C12H16Cl2CuN4O8 (P-1): calculated and measured properties

Volume. Experiment gives 10.03 Å³/atom (296 K, diffraction) and 9.97 Å³/atom (293 K, diffraction). Calculations give 9.39 Å³/atom with r2SCAN+rVV10, 9.67 Å³/atom with HSE06+D3(BJ), 9.481 Å³/atom with r2SCAN+D3(BJ), 9.612 Å³/atom with rVV10 and 9.246 Å³/atom with SCAN+rVV10.